Computed values

Pb4Te3Se (space group Pm-3m) by GGA-PBEsol => Voigt–Reuss–Hill shear modulus 27.41 GPa, Young's modulus (Voigt–Reuss–Hill average) 68.88 GPa, highest Γ-point phonon frequency of the simulation cell 90.38 cm⁻¹, ν_H 0.256, speed of sound (longitudinal, polycrystalline) 3.172 km s⁻¹, transverse acoustic velocity v_T in polycrystalline form 1.816 km s⁻¹
low cristobalite (silica) by GGA-PBEsol => Voigt–Reuss–Hill shear modulus 39.76 GPa, Young's modulus (Voigt–Reuss–Hill average) 61.28 GPa, elastic constant C11 52.38 GPa, elastic constant C12 3.07 GPa, elastic constant C13 -7.09 GPa [lab value: shear modulus = 39.1 GPa (α-cristobalite, 298 K, isotropic average), Young's modulus = 65.17 GPa (α-cristobalite, 298 K, isotropic aggregate average from single-crystal elastic constants), C11 = 59.4 GPa (single crystal, Brillouin scattering), C12 = 3.8 GPa (single crystal, Brillouin scattering), C13 = -4.4 GPa (Brillouin scattering)]
BeZnSeTe (space group R3m), biaxially strained by -2% in the (0001) plane by GGA-PBEsol => Voigt–Reuss–Hill shear modulus 35.30 GPa, Young's modulus (Voigt–Reuss–Hill average) 90.89 GPa, elastic constant C11 126.7 GPa, elastic constant C12 47.85 GPa, elastic constant C13 38.51 GPa
cubic zinc selenide, biaxially strained by +1% in the (001) plane by GGA-PBEsol => Voigt–Reuss–Hill shear modulus 28.66 GPa, Young's modulus (Voigt–Reuss–Hill average) 74.73 GPa, strain energy 0.781 meV atom⁻¹, average in-plane stress (tensile positive) 0.712 GPa, ν_H 0.304 [lab value: unstrained ZnSe (F-43m): shear modulus = 29.1 GPa, Young's modulus = 70.3 GPa (polycrystal, CVD material); unstrained ZnSe (sphalerite, F-43m): Poisson's ratio = 0.28 (CVD material)]
In2PN (space group P-4m2) by GGA-PBEsol => Voigt–Reuss–Hill shear modulus 35.27 GPa, Young's modulus (Voigt–Reuss–Hill average) 93.79 GPa, elastic constant C11 151.9 GPa, elastic constant C12 50.81 GPa, elastic constant C13 75.68 GPa, elastic constant C33 118.0 GPa
Cu2AlInTe4 (space group I-4) by PET-OMAD-S (machine-learned potential) => Voigt–Reuss–Hill shear modulus 20.42 GPa, Young's modulus (Voigt–Reuss–Hill average) 54.15 GPa, highest Γ-point phonon frequency of the simulation cell 294.2 cm⁻¹, ΔH_mix relative to CuInTe2 (I-42d) and CuAlTe2 (I-42d) 2.026 meV atom⁻¹, ν_H 0.326, speed of sound (longitudinal, polycrystalline) 3.719 km s⁻¹
In4P3As (space group I-42m) by PET-OMAD-S (machine-learned potential) => Voigt–Reuss–Hill shear modulus 30.13 GPa, Young's modulus (Voigt–Reuss–Hill average) 77.78 GPa, elastic constant C11 87.52 GPa, elastic constant C12 49.20 GPa, elastic constant C13 49.05 GPa, elastic constant C33 87.63 GPa
Al2AsP (space group P-4m2) by PET-OMAD-S (machine-learned potential) => Voigt–Reuss–Hill shear modulus 38.58 GPa, Young's modulus (Voigt–Reuss–Hill average) 98.98 GPa, highest Γ-point phonon frequency of the simulation cell 408.8 cm⁻¹, ΔH_mix relative to AlAs (F-43m) and AlP (F-43m) 5.138 meV atom⁻¹, ν_H 0.283, speed of sound (longitudinal, polycrystalline) 6.443 km s⁻¹
wurtzite boron phosphide (space group P63mc) by GGA-PBEsol => Voigt–Reuss–Hill shear modulus 163.7 GPa, Young's modulus (Voigt–Reuss–Hill average) 371.8 GPa, elastic constant C11 412.7 GPa, elastic constant C12 63.33 GPa, elastic constant C13 28.20 GPa [lab value: BP (F-43m): shear modulus = 157 GPa (polycrystal, derived from nanoindentation modulus and X-ray bulk modulus), Young's modulus = 362 GPa (polycrystal, nanoindentation)]
BaPb2As2 (space group P-3m1) by GGA-PBEsol => Voigt–Reuss–Hill shear modulus 7.51 GPa, Young's modulus (Voigt–Reuss–Hill average) 21.10 GPa, elastic constant C11 56.19 GPa, elastic constant C12 51.44 GPa, elastic constant C13 26.10 GPa, elastic constant C33 37.80 GPa
2H-tin disulfide (space group P-3m1) by PBE+D3(BJ) => Voigt–Reuss–Hill shear modulus 23.11 GPa, Young's modulus (Voigt–Reuss–Hill average) 57.02 GPa, elastic constant C11 126.0 GPa, elastic constant C12 32.83 GPa, elastic constant C13 13.90 GPa
Ca3SbCl3 (space group Pm-3m) by PET-MAD-S 1.6 (machine-learned potential) => Voigt–Reuss–Hill shear modulus 23.50 GPa, Young's modulus (Voigt–Reuss–Hill average) 57.20 GPa, elastic constant C11 79.86 GPa, elastic constant C12 10.58 GPa, elastic constant C44 18.04 GPa, ν_H 0.217
MgZnO2 (space group P3m1) by GGA-PBEsol => Voigt–Reuss–Hill shear modulus 42.41 GPa, Young's modulus (Voigt–Reuss–Hill average) 114.9 GPa, elastic constant C11 198.4 GPa, elastic constant C12 113.8 GPa, elastic constant C13 99.94 GPa
B19 MoPt by PET-OMAD-S (machine-learned potential) => Voigt–Reuss–Hill shear modulus 141.8 GPa, Young's modulus (Voigt–Reuss–Hill average) 365.4 GPa, ν_H 0.288, speed of sound (longitudinal, polycrystalline) 5.415 km s⁻¹, transverse acoustic velocity v_T in polycrystalline form 2.953 km s⁻¹, Debye characteristic temperature from elastic data 398.8 K
Ti2HfCN2 (space group I4/mmm) by MACE-MPA-0 (machine-learned potential) => Voigt–Reuss–Hill shear modulus 181.4 GPa, Young's modulus (Voigt–Reuss–Hill average) 444.8 GPa, elastic constant C11 512.1 GPa, elastic constant C12 170.3 GPa, elastic constant C13 122.3 GPa, elastic constant C33 578.1 GPa
AlBP2 (space group P-4m2) by GGA-PBEsol => Voigt–Reuss–Hill shear modulus 74.55 GPa, Young's modulus (Voigt–Reuss–Hill average) 184.1 GPa, elastic constant C11 223.6 GPa, elastic constant C12 32.53 GPa, elastic constant C13 74.31 GPa
BaPb3F8 (space group Pm-3m) by PET-OMAD-S (machine-learned potential) => Voigt–Reuss–Hill shear modulus 19.60 GPa, Young's modulus (Voigt–Reuss–Hill average) 54.10 GPa, highest Γ-point phonon frequency of the simulation cell 319.2 cm⁻¹, ΔH_mix relative to PbF2 (Fm-3m) and BaF2 (Fm-3m) 2.478 meV atom⁻¹, ν_H 0.380, speed of sound (longitudinal, polycrystalline) 3.769 km s⁻¹
rock-salt strontium oxide by PBE+D3(BJ) => Voigt–Reuss–Hill shear modulus 58.90 GPa, Young's modulus (Voigt–Reuss–Hill average) 145.1 GPa, elastic constant C11 180.3 GPa, elastic constant C12 45.11 GPa, elastic constant C44 53.73 GPa, ν_H 0.232 [lab value: shear modulus = 59.1 GPa (rock salt, single crystal, 298 K, Hill average from single-crystal constants, ultrasonic pulse), Young's modulus = 143 GPa (cubic, polycrystal, 293 K), C11 = 160.1 GPa (cubic, single crystal, 300 K), C12 = 42.5 GPa (single crystal, 240 K), C44 = 56 GPa (NaCl type, single crystal, 298 K), Poisson's ratio = 0.235 (isotropic average of measured elastic constants)]
cubic cadmium sulfide (space group F-43m) by GGA-PBEsol => Voigt–Reuss–Hill shear modulus 17.50 GPa, Young's modulus (Voigt–Reuss–Hill average) 47.94 GPa, elastic constant C11 74.32 GPa, elastic constant C12 55.06 GPa, elastic constant C44 26.08 GPa [lab value: CdS (P63mc): shear modulus = 15 GPa, Young's modulus = 42 GPa]
AlBN2 (space group R3m), biaxially strained by +3% in the (0001) plane by GGA-PBEsol => Voigt–Reuss–Hill shear modulus 110.3 GPa, Young's modulus (Voigt–Reuss–Hill average) 281.5 GPa, elastic constant C11 313.8 GPa, elastic constant C12 178.1 GPa, elastic constant C13 78.36 GPa
Mg3LuSc2 (space group P-3m1) by PET-OMAD-S (machine-learned potential) => Voigt–Reuss–Hill shear modulus 22.68 GPa, Young's modulus (Voigt–Reuss–Hill average) 58.54 GPa, highest Γ-point phonon frequency of the simulation cell 243.1 cm⁻¹, ΔH_mix relative to MgLu (Pm-3m) and MgSc (Pm-3m) 22.95 meV atom⁻¹, ν_H 0.290, speed of sound (longitudinal, polycrystalline) 4.380 km s⁻¹
B1 potassium chloride by GGA-PBEsol => Voigt–Reuss–Hill shear modulus 10.01 GPa, Young's modulus (Voigt–Reuss–Hill average) 25.48 GPa, elastic constant C11 43.70 GPa, elastic constant C12 6.14 GPa, elastic constant C44 6.39 GPa, ν_H 0.272 [lab value: shear modulus = 9.4 GPa (sylvite, 298 K, isotropic average), Young's modulus = 24.25 GPa (NaCl structure, polycrystal, 298 K, Voigt-Reuss-Hill average of single-crystal constants, from single-crystal elastic constants), C11 = 40.7 GPa (cubic, 298 K), C12 = 6.6 GPa (300 K), C44 = 6.3 GPa (cubic, single crystal), Poisson's ratio = 0.28 (298 K, adiabatic, Hill average of single-crystal elastic constants, ultrasonic)]
TaNbN (space group P4/nmm) by PET-OMAD-S (machine-learned potential) => Voigt–Reuss–Hill shear modulus 95.54 GPa, Young's modulus (Voigt–Reuss–Hill average) 252.2 GPa, elastic constant C11 365.8 GPa, elastic constant C12 230.8 GPa, elastic constant C13 142.6 GPa, elastic constant C33 349.3 GPa
B2 HfRu by PET-OMAD-S (machine-learned potential) => Voigt–Reuss–Hill shear modulus 98.31 GPa, Young's modulus (Voigt–Reuss–Hill average) 252.8 GPa, elastic constant C11 373.6 GPa, elastic constant C12 107.9 GPa, elastic constant C44 80.24 GPa, ν_H 0.286